Relaxed structures from a DFT study of In on Pb's site in PbS (Fm-3m)

They can include metastable forms and reference structures, such as a clean host or a free molecule. Learned potentials proposed many of the starting structures, and made any amorphous part.

A periodic cell (InPb26S27, net moment 1 μB), relaxed in DD-RSH-CAM:
54
Lattice="8.9129 0 -8.9129 0 8.9129 -8.9129 8.9129 8.9129 0" pbc="T T T"
Pb 11.933 11.901 -17.768
Pb 14.928 14.883 -17.771
In 8.986 8.933 -17.75
S 8.889 8.916 -14.994
S 11.846 11.883 -14.889
S 14.817 14.855 -14.896
Pb 8.971 5.965 -14.809
Pb 6.016 8.926 -14.814
Pb 11.946 8.928 -14.791
Pb 8.973 11.902 -14.807
Pb 11.944 14.873 -14.797
S 8.871 5.948 -11.925
S 5.9 8.912 -11.924
S 11.832 8.912 -11.916
S 8.871 11.877 -11.925
S 14.809 11.881 -11.928
S 11.84 14.855 -11.917
Pb 8.966 2.977 -11.811
Pb 5.999 5.951 -11.831
Pb 11.934 5.967 -11.823
Pb 3.014 8.929 -11.812
Pb 8.958 8.93 -11.84
Pb 14.916 8.93 -11.822
Pb 6.003 11.9 -11.825
Pb 11.938 11.893 -11.815
Pb 8.967 14.881 -11.814
S 5.898 5.949 -8.953
S 8.867 8.909 -8.958
S 14.884 8.911 -8.953
S 5.902 11.877 -8.95
S 8.873 14.991 -8.952
S 8.874 2.828 -8.948
Pb 6.014 2.977 -8.863
Pb 8.966 5.936 -8.861
Pb 3.019 5.961 -8.856
S 11.834 5.954 -8.946
S 2.826 8.912 -8.933
Pb 5.987 8.929 -8.873
Pb 11.964 8.938 -8.852
Pb 8.973 11.938 -8.858
S 11.833 11.88 -8.946
S 5.903 2.97 -5.983
S 2.933 5.944 -5.976
S 8.879 5.951 -5.989
S 5.908 8.915 -5.989
S 11.847 8.915 -5.978
S 8.877 11.88 -5.99
Pb 3.03 2.993 -5.888
Pb 6.006 5.965 -5.893
Pb 8.978 8.934 -5.867
Pb 6.009 11.898 -5.888
S 2.927 2.972 -3.008
S 5.901 5.947 -3.009
S 8.868 8.91 -2.947

A periodic cell (InPb26S27, charge -1), relaxed in DD-RSH-CAM:
54
Lattice="8.9129 0 -8.9129 0 8.9129 -8.9129 8.9129 8.9129 0" pbc="T T T"
Pb 5.964 8.914 -14.871
S 11.882 11.883 -14.867
S 14.848 14.846 -14.855
S 8.905 8.91 -14.775
S 8.921 5.921 -11.906
Pb 5.96 5.95 -11.872
Pb 11.892 5.951 -11.878
S 5.941 8.912 -11.895
Pb 8.927 8.917 -11.88
S 11.916 8.913 -11.92
Pb 5.954 11.879 -11.875
S 8.921 11.901 -11.904
Pb 11.882 11.878 -11.882
S 14.861 11.889 -11.889
S 11.89 14.846 -11.902
Pb 8.923 14.873 -11.863
Pb 5.96 2.961 -8.914
S 8.912 3.051 -8.921
S 5.931 5.926 -8.914
Pb 8.92 5.95 -8.909
S 11.898 5.921 -8.931
Pb 2.959 5.959 -8.913
In 0.008 8.916 -8.915
S 3.061 8.909 -8.93
Pb 5.951 8.917 -8.907
S 8.91 8.911 -8.918
Pb 11.879 8.917 -8.921
S 14.767 8.914 -8.915
S 5.929 11.903 -8.913
Pb 8.913 11.88 -8.921
S 11.894 11.898 -8.927
S 8.915 14.77 -8.924
Pb 5.968 14.872 -8.907
Pb 8.908 2.96 -5.962
S 2.97 5.929 -5.952
Pb 0.005 5.959 -5.96
Pb 11.878 5.953 -5.953
Pb 2.955 8.912 -5.965
Pb 5.947 11.877 -5.952
Pb 11.875 11.879 -5.954
S 5.934 2.981 -5.938
Pb 5.949 5.949 -5.944
S 8.903 5.923 -5.936
S 5.916 8.913 -5.922
Pb 8.912 8.916 -5.948
S 11.887 8.91 -5.945
S 8.908 11.898 -5.939
S 8.921 8.908 -3.068
Pb 2.959 0.001 -2.958
Pb 0.005 2.959 -2.96
S 2.982 2.98 -2.99
S 5.944 5.935 -2.978
Pb 5.967 8.915 -2.949
Pb 2.953 2.959 -0.007
